Benchmark for ZnIn2S4 (R3m)

Volume
- calculated, HSE06+D3: 22.09 Å³/atom
- calculated, r2SCAN+rVV10: 22.7 Å³/atom
- calculated, MACE-MPA-0+D3(BJ) (machine-learned potential): 22.68 Å³/atom
- calculated, rVV10: 23.78 Å³/atom
- calculated, r2SCAN+D3(BJ): 22.67 Å³/atom
- lab: 22.90 Å³/atom (diffraction)

Lattice constant c
- calculated, r2SCAN+D3(BJ): 73.27 Å
- lab: 74.15 Å (diffraction)

Lattice constant a
- calculated, r2SCAN+D3(BJ): 3.873 Å
- lab: 3.87 Å (diffraction)